First-principles data

Task: estimate the r2SCAN result for Ga3As2P (space group I-4m2).
Answer: G_VRH 50.89 GPa, modulus of elasticity (Hill average) 125.2 GPa, elastic stiffness constant C11 154.0 GPa, elastic stiffness constant C12 24.66 GPa and elastic stiffness constant C13 53.33 GPa

Q: What does rev-vdW-DF2 give for InB₇N₈ (space group Cmm2)?
A: The cell volume per atom is 9.8 Å³ per atom.

Task: estimate the MACE-MPA-0+D3(BJ) (machine-learned potential) result for ordered HfS₀.₅Se₁.₅ (space group P3m1) ((0001) biaxial strain, ε = +1%).
Answer: energy relative to the unstrained structure 1.989 meV per atom and mean in-plane stress σ∥ (positive = tensile) 1.333 GPa

Q: What does PBE give for La₃Ni₅P (space group Imma)?
A: The highest spin moment of any atom is 0.000 μB.

Q: What does PBE give for Pb2ZrTiO6 (space group Pmm2) (remark: doubtful)?
A: The conduction-band effective mass is 1.16 m0.

Task: estimate the PBE result for MoCo₃ (space group Pm3̄m).
Answer: net spin moment 0.08 μB/atom

Task: estimate the SevenNet-0 (machine-learned potential) result for ordered Ba₀.₅Sr₀.₅ZrO₃ (space group P4/mmm).
Answer: ΔEf -3.25 eV/atom

Task: estimate the LDA result for CoCu (space group R-3m).
Answer: net spin moment 0.70 μB/atom

Task: estimate the r2SCAN result for SnSSe (space group P3̄m1).
Answer: density of electronic states g(E) within roughly 0.2 eV on either side of the Fermi level 0.384 states/eV per atom

Q: What does r2SCAN give for ordered GaP₀.₅As₀.₅ (space group P3m1) ((0001) biaxial strain, ε = +3%)?
A: The cell volume per atom is 22.5 Å³ per atom.

Q: What does HSE03 give for InGaAlAs3 (space group P3m1)?
A: The calculated band gap Eg is 0.62 eV.

Task: estimate the rVV10 result for MgAg2 (space group Fd-3m).
Answer: density of electronic states g(E) within roughly 0.2 eV on either side of the Fermi level 0.389 states/eV per atom, G_VRH 21.24 GPa, modulus of elasticity (Hill average) 57.91 GPa, elastic stiffness constant C11 87.93 GPa, elastic stiffness constant C12 61.70 GPa and elastic stiffness constant C44 29.35 GPa

Task: estimate the PBE result for DyY₂CoGe₂ (space group Pnma).
Answer: cell volume per atom 22.2 Å³ per atom

Q: What does BLYP give for B20 RuGe?
A: The cell volume per atom is 15.9 Å³ per atom.

Task: estimate the rev-vdW-DF2 result for CdSn₃O₄ (space group P4mm).
Answer: cell volume per atom 18.0 Å³ per atom

In experiments on MgFe2O4 (Fd-3m), the ordered moment is 2.48 μB (spinel, for Fe, Fe3+ on octahedral B site, 14 mol% Mg on A sites, neutron diffraction).
Q: What does PBEsol give for MgFe2O4 (space group Fd-3m) (remark: not the ground state)?
A: The density of electronic states g(E) within roughly 0.4 eV on either side of the Fermi level is 0.750 states/eV per atom, the spin polarization near EF is -1.09 % and the highest spin moment of any atom is 3.486 μB.

As measured, unstrained SrRuO3 (Pnma) has a volume of 12.08 Å³/atom (diffraction).
Q: What does PBEsol give for SrRuO₃ (space group Imma) ((001) biaxial strain, ε = -3%)?
A: The cell volume per atom is 11.5 Å³ per atom.

Q: What does LAK give for PbAl₂HfO₆ (space group I4̄2m) (remark: doubtful: it includes the strain energy of another functional's geometry)?
A: The ΔEf is -2.87 eV/atom.

Task: estimate the LDA result for ordered W₀.₇₅Mo₀.₂₅Se₁.₅Te₀.₅ (space group P3m1) (+1.5% biaxial (0001) strain at constant perpendicular cell length).
Answer: orientationally averaged effective hole mass (harmonic average) 0.794 m0

As measured, unstrained HfGeO4 (I41/a) has a volume of 10.34 Å³/atom (diffraction).
Q: What does SevenNet-0 (machine-learned potential) give for HfGeO₄ (space group Cmmm) ((001) biaxial strain, ε = +1%)?
A: The cell volume per atom is 11.3 Å³ per atom.

Q: What does optB88-vdW give for ScNbSn4 (space group I422) (+1.5% biaxial strain in the (110) plane)?
A: The density of electronic states g(E) within roughly 0.2 eV on either side of the Fermi level is 0.750 states/eV per atom.

Q: What does LDA give for PbSiCSn (space group P3m1) (0.5 GPa)?
A: The calculated band gap Eg is 0.00 eV.

Task: estimate the PBE result for ordered Sc₀.₅In₀.₂₅Ga₀.₂₅N (space group Pmm2).
Answer: conduction-band effective mass 0.45 m0

Q: What does PBE+D3(BJ) give for ordered SnS₁.₅Se₀.₅ (space group P3m1)?
A: The cell volume per atom is 23.2 Å³ per atom.